According to SevenNet-l3i5 (machine-learned potential), the Coᵢ× defect in rhombohedral HfCoNiSi₃ in R3m (24-atom simulation cell, with respect to the elemental phases) has a defect formation energy of -1.02 eV.

According to TASK, the V(Ir)× defect in tetragonal LaHf₂Ir₂ in I4/mmm (25 atoms per supercell) has a density of states within about 0.4 eV of the Fermi level of 0.795 states/eV per atom.

According to DFT-HSE06, monoclinic Sr₂Ta₂O₇ in C2/m has a volume of 17.9 Å³/atom. Experiment gives Sr2Ta2O7 (Cmc21) a volume of 13.84 Å³/atom (diffraction).

At the r2SCAN+D3(BJ) level, Ge substituting for In (site 2 of 2) in InTeH in P1 (1 in 8) shows a lattice constant a of 4.331 Å, a lattice constant b of 4.302 Å, a lattice constant c of 11.07 Å, a mean distance from the doped site to its 4 nearest neighbours of 2.776 Å and a change in volume per atom of -0.221 %.

According to PET-OMat-S (machine-learned potential), orthorhombic AgCu₂AuSn₂ in Cmcm (remark: without LO-TO splitting) has a top optical phonon of 187 cm-1.

According to SCAN+rVV10, In substituting for Al (4-fold site) in CaPtAl4 in P21/m (1 in 16) has a density of states within about 0.4 eV of the Fermi level of 0.308 states/eV per atom.

At the DFT-HSE06 level, hexagonal Pt₃In₂ in P6₃/mmc (remark: doubtful) shows a density of states within about 0.4 eV of the Fermi level of 0.156 states/eV per atom.

According to DFT-r2SCAN, the (11-20) surface of InAl2BAs4 in R3m (5.9 Å film) has an ionization energy of 4.78 eV.

At the r2SCAN+rVV10 level, a (110)-oriented surface of Heusler ScNi₂Ga (4.2 Å thick layer) shows a work function of 3.57 eV.

At the DFT-PBEsol level, tetragonal TaCoNi₂ in I4̄m2 shows a lowest optical phonon at the zone centre (negative if imaginary) of 162.6 cm⁻¹.

At the PBEsol+DMFT level, hexagonal FeB₄ in P6₃/mmc shows a largest lasting moment of a d shell in the paramagnet of 0.401 μB, a largest instantaneous moment of a d shell of 1.722 μB and a mass enhancement of the quasiparticles of 1.551.

At the optPBE-vdW level, the Cl(S) defect (site 7 of 7) in monoclinic Sn₂Pt₂S₇Se in Pm (1/14 substitution) shows a net spin moment of the cell of 1 μB and a largest spin moment on one atom of 0.391 μB.

According to DFT-r2SCAN, a (112̄0)-oriented surface of rhombohedral Pd₃Au₂In₂Sn in R3m (8.8 Å thick layer) (remark: doubtful: it includes the strain energy of another functional's geometry) has a surface energy of 0.80 J/m2.

According to DFT-r2SCAN, trigonal Hf₃NbAl₂C₂ in P3m1 has a lattice constant a of 3.216 Å and a lattice constant c of 14.27 Å.

According to DFT-HSE06, Ga substituting for Zn in CdZnSeTe in Pmn21 (25% Ga) has a calculated widest gap near the Fermi level of 0.590 eV and a calculated gap between filled and empty levels of 0.000 eV.

According to DFT-PBEsol, a (100)-oriented surface of tetragonal La₂Pd₄P₃ in I4̄m2 (4.2 Å thick layer) has a work function of 3.97 eV.